Simulation summary

PBEsol gives a Pt-on-Mn substitution in B2 MnNi (#221) (substitution level 1/16) an electronic DOS in a window of about ±0.4 eV centered on the Fermi energy of 0.780 states/eV per atom, a spin polarisation of the electronic states near the Fermi level of -25.66 %, a total spin magnetic moment of the cell of 65.38 μB and a largest atomic spin magnetic moment of 3.473 μB.
r2SCAN gives a neutral Ga antisite on the As site (site 2 of 3) in As3Ga2In4Sb3 (#6) (24-atom supercell) an electronic DOS in a window of about ±0.4 eV centered on the Fermi energy of 0.180 states/eV per atom.
LDA gives MgO10V4 (#38) an electronic DOS in a window of about ±0.4 eV centered on the Fermi energy of 0.260 states/eV per atom, a spin polarisation of the electronic states near the Fermi level of 69.09 % and a largest atomic spin magnetic moment of 0.730 μB.
r2SCAN gives Cu8In3Mg (#156) an electronic DOS in a window of about ±0.4 eV centered on the Fermi energy of 0.248 states/eV per atom.
rev-vdW-DF2 gives a neutral Se vacancy (site 2 of 2) in Pt3S2Se2Te2 (P3m1) (36-atom cell) (remark: doubtful) an electronic DOS in a window of about ±0.4 eV centered on the Fermi energy of 0.363 states/eV per atom.
LDA predicts that a Co-on-Ni substitution in AsNiZn (#216) (substitution level 1/8) has an electronic DOS in a window of about ±0.4 eV centered on the Fermi energy of 0.479 states/eV per atom.
HISS gives a Ni-on-Fe substitution in FePt3 (#123) (substitution level 1/8) an electronic DOS in a window of about ±0.4 eV centered on the Fermi energy of 0.338 states/eV per atom, a spin polarisation of the electronic states near the Fermi level of -7.47 %, a total spin magnetic moment of the cell of 8.854 μB and a largest atomic spin magnetic moment of 4.028 μB.
HSE06 gives N substituting for Se (6-fold site) in Ti3Se4 (P63/m) (12.5% N) an electronic DOS in a window of about ±0.4 eV centered on the Fermi energy of 0.404 states/eV per atom.
r2SCAN+SOC predicts that SrY2Al9 (R-3m) has an electronic DOS in a window of about ±0.4 eV centered on the Fermi energy of 0.417 states/eV per atom.
LDA predicts that a Pb-on-In substitution (site 2 of 4) in Au3BiIn4Sn (#156) (substitution level 1/16) has an electronic DOS in a window of about ±0.4 eV centered on the Fermi energy of 0.376 states/eV per atom.
OFR2 predicts that Cu2YZn (#62) has an electronic DOS in a window of about ±0.4 eV centered on the Fermi energy of 0.529 states/eV per atom.
When La2NiO4 (Cmce) is measured, the ordered moment is 1.7 μB (for Ni, roughly, by neutron diffraction). r2SCAN predicts that La2NiO4 (#64) has an electronic DOS in a window of about ±0.4 eV centered on the Fermi energy of 0.214 states/eV per atom, a spin polarisation of the electronic states near the Fermi level of -66.80 % and a largest atomic spin magnetic moment of 1.516 μB.
LDA gives Cu substituting for Ru (site 1 of 4) in Ru7CoAl8 (Cmmm) (1 in 14) an electronic DOS in a window of about ±0.4 eV centered on the Fermi energy of 0.692 states/eV per atom.
PBEsol predicts that HfTi3Ru2 (Amm2) has an electronic DOS in a window of about ±0.4 eV centered on the Fermi energy of 0.978 states/eV per atom and a Hf2Ru–Ti2Ru mixing energy (I4/mmm endmembers as reference) of 21.65 meV/atom.
r2SCAN+D3(BJ) gives a neutral S vacancy (site 1 of 8) in Ta2WVS8 (P3m1) (36-atom cell) an electronic DOS in a window of about ±0.4 eV centered on the Fermi energy of 0.351 states/eV per atom, a spin polarisation of the electronic states near the Fermi level of -1.03 %, a total spin magnetic moment of the cell of 3.099 μB and a largest atomic spin magnetic moment of 1.075 μB.
HSE06 gives Zn substituting for Ga (site 2 of 3) in Sr2Rh3PtGa4 (P-4m2) (1 in 16) an electronic DOS in a window of about ±0.4 eV centered on the Fermi energy of 0.305 states/eV per atom.
LDA predicts that Al8Co3Cu2 (#65) has an electronic DOS in a window of about ±0.4 eV centered on the Fermi energy of 0.388 states/eV per atom.
r2SCAN+rVV10 gives a neutral W antisite on the Te site (site 4 of 4) in Nb2Se2Te4W (#156) (36-atom supercell) an electronic DOS in a window of about ±0.4 eV centered on the Fermi energy of 0.462 states/eV per atom.
r2SCAN predicts that a Cd-on-Ag substitution in AgCa4Mg (#123) (substitution level 1/4) has an electronic DOS in a window of about ±0.4 eV centered on the Fermi energy of 0.856 states/eV per atom.
mTASK gives an Al-on-Ga substitution in CGaTi2 (#160) (dopant: Al, 14.3%) an electronic DOS in a window of about ±0.4 eV centered on the Fermi energy of 0.328 states/eV per atom.
r2SCAN+rVV10 gives ε-titanium monoxide an electronic DOS in a window of about ±0.4 eV centered on the Fermi energy of 0.177 states/eV per atom.
PBEsol gives Ca substituting for Y in Y2IrAl3 (P63/mmc) (1 in 12) an electronic DOS in a window of about ±0.4 eV centered on the Fermi energy of 0.536 states/eV per atom.
PBEsol predicts that a neutral Mo antisite on the vanadium site in MoS8V2W (#187) (36-atom supercell) has an electronic DOS in a window of about ±0.4 eV centered on the Fermi energy of 0.379 states/eV per atom, a total spin magnetic moment of the cell of 0.000 μB and a largest atomic spin magnetic moment of 0.000 μB.
r2SCAN gives AuCo15Fe4Ti4 (#160) (remark: doubtful) an electronic DOS in a window of about ±0.4 eV centered on the Fermi energy of 0.990 states/eV per atom, a spin polarisation of the electronic states near the Fermi level of -55.67 % and a largest atomic spin magnetic moment of 3.146 μB.
LDA predicts that HfZr11Al12 (Imm2) has an electronic DOS in a window of about ±0.4 eV centered on the Fermi energy of 0.831 states/eV per atom.
PBEsol predicts that AsNi2Sn (#59) has an electronic DOS in a window of about ±0.4 eV centered on the Fermi energy of 0.518 states/eV per atom.
rVV10 predicts that americium antimonide (#166) has an electronic DOS in a window of about ±0.4 eV centered on the Fermi energy of 2.146 states/eV per atom and a largest atomic spin magnetic moment of 6.226 μB.
r2SCAN predicts that FePdPt6 (#123) has an electronic DOS in a window of about ±0.4 eV centered on the Fermi energy of 0.909 states/eV per atom, a spin polarisation of the electronic states near the Fermi level of -7.24 % and a largest atomic spin magnetic moment of 3.494 μB.
SCAN gives a neutral Rh antisite on the Au site (next to 5 Au and 5 Hf) in Au3Hf2Rh (#99) (24-atom supercell) an electronic DOS in a window of about ±0.4 eV centered on the Fermi energy of 0.359 states/eV per atom.
PBEsol gives a La-on-Eu substitution in Ag5Eu (#191) (substitution level 1/6) an electronic DOS in a window of about ±0.4 eV centered on the Fermi energy of 1.317 states/eV per atom, a spin polarisation of the electronic states near the Fermi level of 68.16 %, a total spin magnetic moment of the cell of 36.08 μB and a largest atomic spin magnetic moment of 6.861 μB.
PBEsol gives a P-on-C substitution in C2SeSnV4 (#187) (substitution level 1/8) an electronic DOS in a window of about ±0.4 eV centered on the Fermi energy of 0.736 states/eV per atom.
LDA predicts that ZrTiZn4 (F-43m) has an electronic DOS in a window of about ±0.4 eV centered on the Fermi energy of 0.879 states/eV per atom, a spin polarisation of the electronic states near the Fermi level of -10.48 % and a largest atomic spin magnetic moment of 0.845 μB.